{"compound": "bcc Ag", "method": "r²SCAN+D3(BJ)", "V/N [Å3/atom]": 17.0, "expt.": "Ag (Fm-3m): volume 17.06 Å³/atom (diffraction)"}
{"compound": "Ge₂Sb₂S₅", "space_group": "Cm", "method": "DFT-PBE", "V/N [Å3/atom]": 25.0}
{"compound": "BiCsO₃", "space_group": "Pm3̄m", "system": "-2.4% strain applied along the [001] axis", "method": "DFT (LDA)", "V/N [Å3/atom]": 16.1}
{"compound": "BN", "space_group": "P6₃/mmc", "method": "optB88-vdW", "V/N [Å3/atom]": 9.0, "expt.": "volume 9.04 Å³/atom (diffraction)"}
{"compound": "SnCs₄PI₃", "space_group": "P6̄m2", "method": "PET-MAD-S 1.6 (machine-learned potential)", "V/N [Å3/atom]": 57.2}
{"compound": "Ge2SSe", "space_group": "Pmn21", "method": "rVV10", "V/N [Å3/atom]": 23.7}
{"compound": "Zr₂SrBaO₆", "space_group": "Amm2", "system": "+1% strain applied along the [001] axis", "method": "DFT-PBEsol", "V/N [Å3/atom]": 14.5}
{"compound": "β-SiBr₄", "system": "-0.75% strain applied along the [001] axis", "method": "rev-vdW-DF2", "V/N [Å3/atom]": 32.6, "expt.": "unstrained SiBr4 (P21/c): volume 33.91 Å³/atom (147 K, diffraction)"}
{"compound": "Zr₃Hf₃N₄", "space_group": "C2/m", "system": "-3% strain applied along the [001] axis", "method": "DFT-PBE", "V/N [Å3/atom]": 14.1}
{"compound": "Ni₇Co₂Fe₃", "space_group": "Pmmm", "method": "MACE-MPA-0 (machine-learned potential)", "V/N [Å3/atom]": 11.2}
{"compound": "MoK₂Cl₆", "space_group": "Fm3̄m", "method": "SevenNet-l3i5 (machine-learned potential)", "V/N [Å3/atom]": 28.2, "expt.": "volume 26.55 Å³/atom (diffraction)"}
{"compound": "Al₂Ga₂Sb₃As", "space_group": "R3m", "system": "biaxially strained by -0.5% in the (112̄0) plane", "method": "DFT-PBE", "V/N [Å3/atom]": 28.3}
{"compound": "PrBiTe2Cl2", "space_group": "P4mm", "method": "SevenNet-0+D3(BJ) (machine-learned potential)", "V/N [Å3/atom]": 28.0}
{"compound": "Ru2PtNi2Si10", "space_group": "R3m", "method": "PET-OMat-S (machine-learned potential)", "V/N [Å3/atom]": 14.7}
{"compound": "Cd₂PCl", "space_group": "R3m", "method": "PET-OMat-S (machine-learned potential)", "V/N [Å3/atom]": 29.5}
{"compound": "KNa3Ga6", "space_group": "I4mm", "system": "at 1.5 GPa", "method": "PET-OMat-S (machine-learned potential)", "V/N [Å3/atom]": 24.2}
{"compound": "NbTaAg₂O₆", "space_group": "R3̄", "system": "+2% strain applied along the [0001] axis", "method": "PET-MAD-S 1.6 (machine-learned potential)", "V/N [Å3/atom]": 12.1}
{"compound": "Na2CO3", "space_group": "C2/m", "method": "PET-MAD-S 1.6+D3(BJ) (machine-learned potential)", "V/N [Å3/atom]": 11.0, "expt.": "volume 11.56 Å³/atom (295 K, diffraction)"}
{"compound": "Ga₂PAs", "space_group": "Cm", "system": "biaxially strained by -1% in the (100) plane", "method": "DFT-r2SCAN", "V/N [Å3/atom]": 21.1}
{"compound": "AlCuAg", "space_group": "C2/m", "method": "DFT-r2SCAN", "V/N [Å3/atom]": 14.6}
{"compound": "BiAuSbCl", "space_group": "R3m", "system": "at 1 GPa", "method": "PBE+D3(BJ)", "V/N [Å3/atom]": 31.7}
{"compound": "Mn5Pt2Pd3", "space_group": "P2/m", "system": "+1.2% biaxial strain in the (010) plane", "method": "DFT-PBE", "V/N [Å3/atom]": 15.4}
{"compound": "WMo₃S₈", "space_group": "Pmm2", "method": "PBE+D3(BJ)", "V/N [Å3/atom]": 17.3}
{"compound": "HfPtS2Se2", "space_group": "P3m1", "method": "r²SCAN+D3(BJ)", "V/N [Å3/atom]": 22.3}